rhombohedral Sc4RhAu2Ga (R-3m) / MACE-MPA-0 (machine-learned potential) / mean atomic volume 19 Å^3/atom
TiSnPt2S8 (C2/m) / PET-OMat-S (machine-learned potential) / mean atomic volume 22 Å^3/atom
Na2BrI (R-3m), P2/m order with 50% unlike pairs / DFT-PBEsol / mean atomic volume 29 Å^3/atom
InGa3P2Sb2 (Cmm2), +3% uniaxial strain along [100] / DFT-PBEsol / mean atomic volume 26 Å^3/atom
rhombohedral InGa3BAs5 (R3m), at a pressure of 2 GPa / GFN1-xTB (tight binding) / mean atomic volume 21 Å^3/atom
Ir3Co4Rh (P4mm) / DFT-PBEsol / mean atomic volume 12 Å^3/atom
half-Heusler YNiSb, ε_biax = +0.8% in the (001) plane / SCAN / mean atomic volume 21 Å^3/atom [experiment: unstrained YNiSb (F-43m): volume = 20.96 Å³/atom (diffraction)]
PdAl2 (Fm-3m) / PET-OMat-S (machine-learned potential) / mean atomic volume 17 Å^3/atom
trigonal ordered AgCl0.5I0.5 (P3m1) / GFN1-xTB (tight binding) / mean atomic volume 32 Å^3/atom
cubic TaW2 (Fd-3m) / DFT-r2SCAN / mean atomic volume 17 Å^3/atom
Sr2PtAuIn12 (I4/mmm) / DFT-PBEsol / mean atomic volume 26 Å^3/atom
Cd4HgS4Te (Cm) / DFT-r2SCAN / mean atomic volume 27 Å^3/atom
orthorhombic Mg3MoN3 (Cmcm), ε_biax = -0.8% in the (001) plane / DFT-PBEsol / mean atomic volume 11 Å^3/atom
trigonal YScAu2Si2 (P3m1) / DFT-r2SCAN / mean atomic volume 19 Å^3/atom
monoclinic Mg2HfZrSb4 (P2/m) / PET-MAD-S 1.6 (machine-learned potential) / mean atomic volume 26 Å^3/atom
trigonal CSe2 (P-3m1) / rev-vdW-DF2 / mean atomic volume 17 Å^3/atom